DFT results

[r2SCAN meta-GGA] Zr3CSe3 (P21/m): cell volume per atom = 20 Å^3/atom
[r2SCAN meta-GGA] V2Te3 (P2_1/m, monoclinic): cell volume per atom = 25 Å^3/atom
[r2SCAN meta-GGA] HfZrSn (P4/nmm): cell volume per atom = 23 Å^3/atom
[r2SCAN meta-GGA] AgPd4O8 (R-3m): cell volume per atom = 14 Å^3/atom
[r2SCAN+rVV10] PaInTl2S5 (Cmc2_1, orthorhombic): cell volume per atom = 27 Å^3/atom
[r2SCAN meta-GGA] Al5GaV6 (Immm, orthorhombic): cell volume per atom = 14 Å^3/atom
[r2SCAN meta-GGA] Ta2HfN4 (Cmcm, orthorhombic): cell volume per atom = 11 Å^3/atom
[r2SCAN+rVV10] DyCa3As3 (Cc, monoclinic): cell volume per atom = 25 Å^3/atom
[r2SCAN meta-GGA] NbEuF6 (R-3m, rhombohedral): cell volume per atom = 21 Å^3/atom
[r2SCAN meta-GGA] NiCo3 (C2/m, monoclinic): cell volume per atom = 11 Å^3/atom
[r2SCAN meta-GGA] Ga3Ba4Si (Pmm2, orthorhombic): cell volume per atom = 35 Å^3/atom
[r2SCAN meta-GGA] IrSrAs (P2_13, cubic): cell volume per atom = 23 Å^3/atom
[r2SCAN+rVV10] GaKTe3 (P1, triclinic): cell volume per atom = 38 Å^3/atom
[r2SCAN meta-GGA] Ba12Ag6In (Im-3): cell volume per atom = 43 Å^3/atom
[r2SCAN+rVV10] Sr3CaSb2 (Ibam): cell volume per atom = 35 Å^3/atom
[r2SCAN+rVV10] YHI (R-3m): cell volume per atom = 23 Å^3/atom
[r2SCAN+U] Pb2ZnCoO6 (R3): cell volume per atom = 12 Å^3/atom
[r2SCAN+U] CoLi3Na2O4 (Pnnm, orthorhombic): cell volume per atom = 10 Å^3/atom
[r2SCAN+U] Al2FeO4 (Imma, orthorhombic): cell volume per atom = 10 Å^3/atom; vs experiment: Al2FeO4 (Fd-3m): volume = 9.69 Å³/atom (diffraction)
[r2SCAN+rVV10] Sn2TlBr6 (C2/m, monoclinic): cell volume per atom = 36 Å^3/atom
[r2SCAN+U] CrV3Sb2P6O24 (P1, triclinic): cell volume per atom = 13 Å^3/atom
[r2SCAN+rVV10] BiAg2Te3 (Cmcm, orthorhombic): cell volume per atom = 28 Å^3/atom
[r2SCAN meta-GGA] Zr2SiAs3 (P-4m2, tetragonal): cell volume per atom = 19 Å^3/atom
[r2SCAN meta-GGA] Pt4Ho5 (Pnma, orthorhombic): cell volume per atom = 22 Å^3/atom
[r2SCAN meta-GGA] Sm3SbO3 (C2/m): cell volume per atom = 20 Å^3/atom; vs experiment: volume = 19.74 Å³/atom (293 K, diffraction)
[r2SCAN meta-GGA] MgNbTeO6 (P-31c): cell volume per atom = 12 Å^3/atom
[r2SCAN meta-GGA] ZrY6S8 (Fm-3m, cubic): cell volume per atom = 22 Å^3/atom
[r2SCAN meta-GGA] Rb2MgZn2S4 (C2/m): cell volume per atom = 24 Å^3/atom
[r2SCAN meta-GGA] AgNO3 (R-3c, rhombohedral): cell volume per atom = 13 Å^3/atom; vs experiment: AgNO3 (Pbca): volume = 12.97 Å³/atom (diffraction)
[r2SCAN+U+rVV10] MnK2CsCl5 (I4/mcm, tetragonal): cell volume per atom = 29 Å^3/atom
[r2SCAN+rVV10] TlK2SbCl6 (R3, rhombohedral): cell volume per atom = 32 Å^3/atom
[r2SCAN meta-GGA] AlTlLi2O4 (I-42m, tetragonal): cell volume per atom = 11 Å^3/atom